Simulation summary

## Ca3Co(SeO3)4 (I41/a)
r2SCAN+U results
remark: without LO-TO splitting
highest zone-center phonon: 862 cm⁻¹

## tetragonal Al2SrTe4 (I422)
r2SCAN+rVV10 results
remark: without LO-TO splitting
highest zone-center phonon: 353 cm⁻¹

## In2O3 (Pbcn)
r2SCAN meta-GGA results
remark: without LO-TO splitting
highest zone-center phonon: 619 cm⁻¹
measured: In2O3 (Ia-3): highest zone-centre phonon 636 cm⁻¹ (at 10 K, by Raman spectroscopy, on a single crystal)

## NaFeGe2O6 (C2/c)
r2SCAN+U results
remark: without LO-TO splitting
highest zone-center phonon: 918 cm⁻¹

## rhombohedral Ca3MgMnO6 (R-3c)
r2SCAN+U results
remark: without LO-TO splitting
highest zone-center phonon: 676 cm⁻¹

## BiGaGeO5 (C2/c)
r2SCAN meta-GGA results
remark: without LO-TO splitting
highest zone-center phonon: 807 cm⁻¹

## orthorhombic O9Re2V (Cmc21)
r2SCAN+U+rVV10 results
remark: without LO-TO splitting
highest zone-center phonon: 1081 cm⁻¹

## thortveitite-type indium germanate
r2SCAN meta-GGA results
remark: has imaginary modes; without LO-TO splitting
highest zone-center phonon: 1020 cm⁻¹

## orthorhombic B2BiCaGaO7 (Cmm2)
r2SCAN meta-GGA results
remark: without LO-TO splitting
highest zone-center phonon: 1093 cm⁻¹

## CoSO4·H2O (C2/c)
r2SCAN+U results
remark: without LO-TO splitting
highest zone-center phonon: 3362 cm⁻¹

## orthorhombic AgBF4 (silver(I) tetrafluoroborate) (Cmcm)
r2SCAN meta-GGA results
remark: has imaginary modes; without LO-TO splitting
highest zone-center phonon: 1069 cm⁻¹

## orthorhombic Ba3In2O9W (Immm)
r2SCAN meta-GGA results
remark: without LO-TO splitting
highest zone-center phonon: 833 cm⁻¹

## orthorhombic KIO2F2 (potassium difluoroiodate) (Pca21)
r2SCAN meta-GGA results
remark: without LO-TO splitting
highest zone-center phonon: 852 cm⁻¹

## monoclinic Cs2Se4Si (C2/m)
r2SCAN+rVV10 results
remark: without LO-TO splitting
highest zone-center phonon: 504 cm⁻¹

## triclinic FeP4O11 (iron(II) ultraphosphate) (P-1)
r2SCAN+U results
remark: without LO-TO splitting
highest zone-center phonon: 1378 cm⁻¹

## tetragonal BaFMnP (P4/nmm)
r2SCAN meta-GGA results
remark: without LO-TO splitting
highest zone-center phonon: 319 cm⁻¹